First-principles data

Formula; Space group; System; Method; Remark; Result; experimental value
V5Cr3 intermetallic; -; slab cut parallel to the (110) plane, thickness ≈ 8 Å, Mo substituted for the outermost Cr; HSE06; -; WF 5.0 eV; -
Sr4TiCoO8; Cmmm; neutral Sr vacancy (site 2 of 2), 28-atom cell; r2SCAN; -; "average outward displacement of the defect's nearest neighbors 0.096 Å; max. displacement of host atoms 0.212 Å"; -
B82-AlZr2; P6_3/mmc, No. 194; -; rev-vdW-DF2; -; ΔE_f -0.4 eV per atom; -
HfTiMoC2N; Imm2; -; HSE06; -; calculated band gap 0.0 eV; -
CrRh2 intermetallic; I4/mmm, No. 139; (001) facet, film thickness 11.0 Å; PBEsol; -; surface energy per unit area 2.3 J m⁻²; -
LaZnGa3 intermetallic; P2_1/m, No. 11; (001) facet, film thickness 5.7 Å; PET-OMat-S (machine-learned potential); -; surface energy per unit area 0.5 J m⁻²; -
La2MoO6; I41/acd; S substituting for O (4-fold site), 1 in 24; HSE06; -; "calculated largest gap near E_F 2.494 eV; calculated E_LUMO − E_HOMO 2.494 eV"; La2MoO6 (I41/acd): optical gap = 3.65 eV (at an unstated temperature, by reflection spectroscopy, on a powder)
Ti2Co3Al intermetallic; Cmmm, No. 65; Ta_Ti, substituted fraction x = 1/8; MACE-MPA-0 (machine-learned potential); -; substitutional energy 0.6 eV; -
NdTe2 (neodymium telluride); P4/nmm, No. 129; -; r2SCAN; doubtful; density of states within about 0.4 eV of the Fermi energy 0.649 states/eV per atom; -
Mg3Nb6O11 (magnesium niobium oxide); P-3m1, No. 164; Li_Mg (4-fold site), substituted fraction x = 1/9; r2SCAN; -; substitutional energy 1.1 eV; -
RhPt3Sb8 (rhodium platinum antimonide); R-3, No. 148; V_Sb^× (next to 3 Pt and 1 Sb), supercell size: 24 atoms; PBEsol; -; density of states within about 0.4 eV of the Fermi energy 0.421 states/eV per atom; -
HfAu5 intermetallic; Cmmm, No. 65; (010) facet, film thickness 6.0 Å; PBEsol; -; surface energy per unit area 1.1 J m⁻²; -